Computed values

[r2SCAN] lambda-lanthanum borate: smallest direct gap of the r2SCAN band structure underlying the model = 5.27 eV
[r2SCAN] Cd2SeS [P3m1]: smallest direct gap of the r2SCAN band structure underlying the model = 1.25 eV
[r2SCAN] shortite Na2Ca2(CO3)3: smallest direct gap of the r2SCAN band structure underlying the model = 5.52 eV; vs measured: optical gap 6.05 eV (powder, UV cutoff edge in diffuse reflectance)